NiTi4V7O28 in R3 by HSEsol -> volume 15.5 Å³ per atom
RbAu3Se2 in P-3m1 by r²SCAN -> volume 29.7 Å³ per atom [experiment: volume = 28.17 Å³/atom (diffraction)]
La6WO12 in R-3 by HSEsol -> volume 15.6 Å³ per atom
Co2MnIn in Fm-3m, no. 225 by r²SCAN -> volume 13.8 Å³ per atom
TlIn11(PF6)12 in P-3m1, no. 164 by r²SCAN -> volume 15.0 Å³ per atom
wurtzite indium antimonide by r2SCAN+rVV10 -> volume 34.8 Å³ per atom [experiment: InSb (F-43m): volume = 33.98 Å³/atom (diffraction)]
Zr6CN in P-31c, no. 163 by r²SCAN -> volume 18.7 Å³ per atom
Ta2WTe6 in C2/m, no. 12 by r2SCAN+rVV10 -> volume 26.6 Å³ per atom
Lu2Mo3O12 (lutetium molybdate) in C2/c, no. 15 by r²SCAN -> volume 12.9 Å³ per atom
SrCrTeO6 in C2, no. 5 by r2SCAN+U -> volume 13.6 Å³ per atom
YCCl in C2/m by rev-vdW-DF2 -> volume 19.6 Å³ per atom
Rh31Cu in Pm-3m, no spin by r²SCAN -> volume 13.7 Å³ per atom